At the r²SCAN's bands with HSE06's correction to the gap (with spin-orbit coupling) level, Ga2SiTe in #122 (temperature: 300, carriers: electrons, doping: 19) shows a bandgap calculated with spin–orbit coupling (SOC) of 1.28 eV.

When LiNb0.75Ta0.25O3 (alloy, R3c) is measured, the band gap is 4.1 eV (diffuse reflectance). At the DFT-HSE06 level, Li4TaNb3O12 in #146 shows a bandgap calculated with spin–orbit coupling (SOC) of 5.07 eV, a crystallographic density D_x of 5.36 g/cm^3 and a formation energy ΔE_cp relative to the most competing phases of 2 meV/atom.

Experimentally, Ba0.25Sr0.75TiO3 (alloy, Pm-3m) has a band gap of 3.4 eV (film, UV-vis spectrophotometry). According to r²SCANh, BaSr3Ti4O12 in #123 has a bandgap calculated with spin–orbit coupling (SOC) of 3.05 eV, a crystallographic density D_x of 5.41 g/cm^3 and a formation energy ΔE_cp relative to the most competing phases of 4 meV/atom.

According to DFT-HSE06, Zr3TiSn4O12 in Pm has a bandgap calculated with spin–orbit coupling (SOC) of 3.46 eV, a crystallographic density D_x of 5.81 g/cm^3 and a formation energy ΔE_cp relative to the most competing phases of 148 meV/atom.

Experiment gives As2Te2Se (amorphous) an optical gap of 0.83 eV (298 K, photon energy where absorption coefficient is about 8 cm-1, optical transmission). At the r²SCAN's bands with HSE06's correction to the gap (with spin-orbit coupling) level, As2Te2Se in #166 (temperature: 900, carriers: electrons, doping: 19) shows a bandgap calculated with spin–orbit coupling (SOC) of 0.65 eV.

At the r²SCANh level, Rb4NaNb5O15 in #6 shows a bandgap calculated with spin–orbit coupling (SOC) of 3.04 eV, a crystallographic density D_x of 5.26 g/cm^3 and a formation energy ΔE_cp relative to the most competing phases of 35 meV/atom.

At the DFT-HSE06 level, Dy12Ge5S28 in P1 (remark: 4f levels left out) shows a bandgap calculated with spin–orbit coupling (SOC) of 1.99 eV.

According to DFT-HSE06, Ca2YW2O8(AsO4) in I41/a has a bandgap calculated with spin–orbit coupling (SOC) of 5.44 eV.

According to DFT-HSE06, CaGa10O16 in #160 has a bandgap calculated with spin–orbit coupling (SOC) of 3.75 eV.

Experimentally, CuBS2 (I-42d) has an optical gap of 3.61 eV (at an unstated temperature, by diffuse reflectance, on a powder). At the r²SCAN's bands with HSE06's correction to the gap (with spin-orbit coupling) level, CuBS2 in #122 (temperature: 600, carriers: electrons, doping: 19) shows a bandgap calculated with spin–orbit coupling (SOC) of 2.76 eV.

At the derived from HSE06+D3 and from r²SCAN's bands fitted to HSE06's (with spin-orbit coupling) level, Mo2Te3Se in #156 shows a bandgap calculated with spin–orbit coupling (SOC) of 0.76 eV.

According to DFT-HSE06, Ba4Hf3TiO12 in Amm2 has a bandgap calculated with spin–orbit coupling (SOC) of 4.65 eV, a crystallographic density D_x of 7.73 g/cm^3 and a formation energy ΔE_cp relative to the most competing phases of 2 meV/atom.

According to derived from HSE06 and from r²SCAN's bands fitted to HSE06's (with spin-orbit coupling), Ba3Sc2O6 in #139 has a bandgap calculated with spin–orbit coupling (SOC) of 3.43 eV.

According to r²SCAN+U, Ba4Ag2O7 in #14 (temperature: 600, carriers: holes, doping: 19) has a bandgap calculated with spin–orbit coupling (SOC) of 1.43 eV.

At the r²SCAN's bands with HSE06+D3's correction to the gap (with spin-orbit coupling) level, ZnAlSbTe in R3m (temperature: 600, carriers: electrons, doping: 19) shows a bandgap calculated with spin–orbit coupling (SOC) of 1.94 eV.

According to r²SCAN's bands with HSE06's correction to the gap (with spin-orbit coupling), BaZnO2 in #152 (temperature: 300, carriers: electrons, doping: 19) has a bandgap calculated with spin–orbit coupling (SOC) of 3.96 eV.